Calculated properties

[HSE06+D3] orthorhombic Sb2Se3, biaxially strained by -3% in the (010) plane (remark: without LO-TO splitting): highest phonon wavenumber at q = 0 (without LO–TO splitting) = 237 1/cm [observed: Sb2Se3 (Pnma): highest zone-centre phonon 213 cm⁻¹ (at 300 K, by Raman spectroscopy, on a single crystal)]
[WC] zinc-blende CdTe, biaxially strained by +1% in the (111) plane: theoretical band-gap energy = 0.56 eV [observed: unstrained CdTe (F-43m): band gap 1.5 eV (bulk)]